Computed values

[HSE06+D3(BJ)] hexagonal BaHgPbSe3 (space group P-6): theoretical band gap = 1.52 eV
[r²SCAN] orthorhombic Cd4S3Se (space group Amm2), -1.5% axial strain in the [010] direction: theoretical band gap = 1.25 eV
[HSE03] trigonal Ge7Sn (space group P3m1), (0001) in-plane biaxial strain of -1.5%: theoretical band gap = 0.00 eV [measured: Ge7Sn (alloy, Fd-3m): band gap = 0.46 eV (film, 295 K, photoluminescence peak)]
[r²SCAN] monoclinic potassium tetrachloridoferrate(III) (KFeCl4) (space group P21/c), alternating spin-up and spin-down (010) planes: theoretical band gap = 2.18 eV
[r2SCAN0] tetragonal perovskite lead titanium oxide: theoretical band gap = 4.24 eV
[AM05] monoclinic Pt2VPdGe2Si2 (space group Pm): theoretical band gap = 0.00 eV
[DFT-LDA] trigonal platinum(IV) sulfide (PtS2) (space group P-3m1): theoretical band gap = 0.00 eV [measured: band gap = 0.7 eV (powder, quoted from Hulliger)]
[GGA-PBEsol] trigonal Ti2CN (space group P3m1), +2.4% axial strain in the [0001] direction: theoretical band gap = 0.00 eV
[HSE06@PBE] monoclinic HfSi4C5 (space group Cm): theoretical band gap = 2.12 eV
[GFN1-xTB (tight binding)] rutile (titania), (001) in-plane biaxial strain of -1%: theoretical band gap = 1.46 eV [measured: unstrained TiO2 (rutile, P42/mnm): band gap = 3.0 eV]
[HSE06@PBE] trigonal InAlN2 (space group P3m1), (0001) in-plane biaxial strain of +0.5%: theoretical band gap = 2.06 eV [measured: Al0.5In0.5N (alloy, wurtzite, P63mc): optical gap = 2.56 eV (film, sputtered on sapphire, degenerate n-type 10^20-10^21 cm-3, Burstein-Moss shifted)]
[HSE06@PBE] rhombohedral boron subphosphide (B6P) (space group R-3m), 3 GPa: theoretical band gap = 3.24 eV [measured: B6P (R-3m) at ambient pressure: band gap = 3.3 eV (300 K, indirect)]